First-principles data

FeOsO4 (P2/c, #13) / r2SCAN+U / magnetic moment per atom: 0.33 μB per atom
Mo2CrB2H (P4/mbm) / r²SCAN / bulk modulus B: 279 GPa
Rb2Ca(CO3)2 (R-3m) / r²SCAN / bulk modulus B: 47 GPa
Rb2O2 (Immm, #71), gap: G0W0, wavelength: 589, thickness: 500 / r2SCAN+rVV10 with independent particles and G0W0's gap / ε∞ (IPA): 2.49
LiSmSn2 (Cmcm, #63) / r²SCAN / formation enthalpy: -0.60 eV per atom
GdPtSn (F-43m, #216), compare: structure / LDA against the same structure / LDA energy relative to the lower-energy structure reported for its trial: 125 meV per atom
CuGaI4 (I-4, #82) / GGA-PBE / density ρ: 4.28 g cm⁻³ / formation energy with respect to competing phases: -30 meV per atom / cohesive energy Ec: 2.31 eV per atom
Ta3WC3 (P4/mmm, #123) / r²SCAN / magnetic moment per atom: 0.00 μB per atom
MgMnTc2O6 (R3, #146) / r2SCAN+U / computed min. direct gap: 1.77 eV
NbNBr (P2_1/m, #11), spin polarisation off / r2SCAN+rVV10 / density ρ: 5.40 g cm⁻³ / cohesive energy Ec: 5.53 eV per atom / DOS at the Fermi level: 0.205 per eV per atom
Ac4Cu3IrO12 (C2/m) / r²SCAN / volume: 12.6 Å³/atom
AcBiFe2O6 (R3, #146) / r2SCAN+rVV10, an upper bound / polar well depth: 27.9 meV per atom / energy barrier for polarization reversal: 27.9 meV per atom
GdAuSi (P-6m2) / r²SCAN / bulk modulus B: 104 GPa
LaGdO3 (P3m1, #156) / r2SCAN, from the elastic constants / vL (polycrystal): 4.99 km s⁻¹ / polycrystalline transverse sound velocity: 2.36 km s⁻¹ / Debye characteristic temperature from elastic data: 301 K
pyrochlore Mn2Sc2O7 / r2SCAN+U / computed E_gap: 1.87 eV
NaSrP (P-62m, #189) / r²SCAN / magnetic moment per atom: 0.00 μB per atom
LuGaWO6 (P312, #149) / r2SCAN+rVV10 / computed E_gap: 3.20 eV
GeF4 (I-43m, #217) / HSE06 / computed E_gap: 8.01 eV
Si3B18As8Se (P321, #150) / r2SCAN+rVV10 / computed E_gap: 1.12 eV
α-AgSbS2 (C2/c, #15) / DD-RSH-CAM with spin-orbit coupling / computed bandgap difference (lowest direct − fundamental, DD-RSH-CAM): 0.18 eV
CrP2 (C2/m, #12) / r2SCAN+rVV10 / magnetic moment per atom: 0.00 μB per atom
ZrMoPd6 (P63/mmc) / r²SCAN / density ρ: 11.02 g cm⁻³ / formation energy with respect to competing phases: 70 meV per atom / cohesive energy Ec: 4.90 eV per atom / DOS at the Fermi level: 0.43 per eV per atom
pyrite-type MgTe2 (Pa-3, #205) / r²SCAN / volume: 29.6 Å³/atom [expt.: volume = 28.89 Å³/atom (diffraction)]
Cs2Be2O3 (I2_13, #199) / HSE06 / computed min. direct gap: 4.48 eV / density ρ: 4.23 g cm⁻³ / formation energy with respect to competing phases: 95 meV per atom
KSnI3 (Pnma, #62) / r²SCAN / shear modulus: 7 GPa / modulus of elasticity in tension: 18 GPa
IrBi2 (P2_1/c, #14) / GGA-PBE / volume: 25.7 Å³/atom
Te (Cmmm, #65) / GGA-PBE / density ρ: 6.47 g cm⁻³ / cohesive energy Ec: 2.37 eV per atom / DOS at the Fermi level: 0.59 per eV per atom [expt.: Te (P3121): cohesive energy = 197 kJ/mol (atomisation energy); Te (rhombic (as listed), metallic): density = 6.25 g/cm³]
CsAgH2 (Fd-3m, #227) / AFQMC on cohesion (against r2SCAN) / ΔE_coh (AFQMC − DFT): -0.02 eV per atom
LiAlO2 (P2/m, #10) / r²SCAN / formation enthalpy: -2.92 eV per atom [expt.: LiAlO2 (P41212): formation enthalpy = -1190 kJ/mol (298 K, Kubaschewski's thermochemical tables)]
LiAg2F6 (Pc) / r²SCAN / largest atomic magnetic moment: 0.41 μB / saturation magnetic polarisation Js: 0.00 T / energy of the lowest non-ferromagnetic order relative to the ferromagnetic state: -2.5 meV per magnetic atom
HfRuTe (F-43m) / HSE06 / computed E_gap: 0.75 eV
CaGaSi (P6_3/mmc, #194) / r²SCAN / bulk modulus B: 59 GPa